Calculated properties

DFT (LDA) run on MgTaIrZn (110) (F-43m, No. 216), 4.4 Å thick film (remark: doubtful: it includes the strain energy of another functional's geometry) finished: γ_surf = 1.80 J m⁻²
DFT (PBEsol) run on ordered PuSb0.75P0.25 (Pm-3m, No. 221) finished: ν_H = 0.270, isotropic aggregate V_P = 3.371 km/s, isotropic aggregate V_S = 1.894 km/s, Θ_D (elastic) = 207.9 K
PBEsol+DMFT run on silver aluminum disulfide (AgAlS2) (P3m1, No. 156), substitutional cobalt on the silver site (Co_Ag), 11.1% Co doping finished: long-time d-shell moment in the paramagnet (maximum over sites) = 1.932 μ_B, largest instantaneous d-shell magnetic moment = 1.978 μ_B
DFT (PBEsol) run on ordered ZnSe0.75Te0.25 (I-42m, No. 121) finished: bulk modulus B_0 = 62 GPa
r2SCAN+rVV10 run on VCr5 (010) (Cmmm, No. 65), 12.0 Å thick film finished: electron work function = 4.97 eV
HISS run on Hf2TiSi2 (P4/mbm, No. 127) finished: average volume per atom = 17.0 Å³/atom
hybrid DFT (HSE06) run on NbRu3Ni2Al4 (010) (Amm2, No. 38), 6.3 Å thick film finished: calculated band gap = 0.00 eV
DFT (r2SCAN) run on chalcopyrite CdSiAs2 (I-42d), Mn substituting for Si, 10% Mn finished: net spin magnetization integrated over the cell = 3 μ_B, largest local spin magnetic moment μ_spin = 3.733 μ_B
hybrid DFT (HSE06) run on NbCuIn2 (P4/mmm, No. 123) finished: electronic density of states near the Fermi level (within about 0.4 eV) = 0.204 states/eV per atom
hybrid DFT (HSE06) run on CaRhBi (Pnma), (010) surface, 7.0 Å film finished: electron work function = 3.73 eV
rev-vdW-DF2 run on Ca2YCu9 (C2/m, No. 12), neutral copper-site vacancy (V_Cu) (site 2 of 3), 36-atom supercell, referenced to the pure elements (remark: doubtful: it includes the strain energy of another functional's geometry) finished: ΔE_f = 0.96 eV
PET-OMAD-S (machine-learned potential) run on V5Al3 (I4/mmm, No. 139) finished: E_form = -0.14 eV per atom
mBEEF run on La8P4S3 (C2/m, No. 12), neutral lanthanum-site vacancy (V_La) (next to 3 P and 3 S), periodic cell with 30 atoms finished: electronic density of states near the Fermi level (within about 0.4 eV) = 0.493 states/eV per atom
HSE06+D3 run on ScSb5Se6Te3 (Cm), sheet, 1 layer finished: calculated lowest direct bandgap = 1.444 eV
DFT (r2SCAN) run on SrAgIn2 (Cmcm, No. 63), neutral indium antisite on the silver site (In_Ag), periodic cell with 32 atoms finished: average outward relaxation of the first-neighbor shell around the defect = 0.097 Å, maximum displacement of a host atom from its unrelaxed position = 0.145 Å
SCAN run on K2CdGeSe2S2 (C2, No. 5) finished: electron band mass = 0.56 m₀
vdW-DF-C09 run on Ti8In (001) (I4/mmm, No. 139), 3.9 Å thick film finished: electron work function = 3.20 eV
r2SCAN+SOC run on CrB-type LaGa (100) (Cmcm, No. 63), 8.9 Å thick film (remark: doubtful: it includes the strain energy of another functional's geometry) finished: γ_surf = 1.07 J m⁻²
PBEsol+D3(BJ) run on NaLi2Sb (Fm-3m, No. 225), neutral antimony-site vacancy (V_Sb), 32-atom supercell, referenced to the pure elements (remark: doubtful: it includes the strain energy of another functional's geometry) finished: ΔE_f = 4.25 eV
DFT (PBEsol) run on TaAuAg (P4/nmm), (110) surface, 4.0 Å film finished: electronic density of states near the Fermi level (within about 0.2 eV) = 0.639 states/eV per atom
LAK run on Pd3In (Fmmm, No. 69) finished: electronic density of states near the Fermi level (within about 0.4 eV) = 0.463 states/eV per atom
MACE-MPA-0 (machine-learned potential) run on AlIn2GaN4 (I-4, No. 82) finished: average volume per atom = 13.3 Å³/atom
DFT (PBEsol) run on SbAuF6 (P-1, No. 2), neutral gold-site vacancy (V_Au), periodic cell with 32 atoms finished: average outward relaxation of the first-neighbor shell around the defect = 0.143 Å, maximum displacement of a host atom from its unrelaxed position = 0.391 Å
TASK run on pyrite-type magnesium peroxide, substitutional beryllium on the oxygen site (Be_O), 3.12% Be doping finished: calculated largest energy gap near the Fermi level = 3.591 eV, calculated E_LUMO − E_HOMO = 3.591 eV [measured: MgO2 (Pa-3): optical gap = 4.41 eV (nanostructure, UV-Vis absorption)]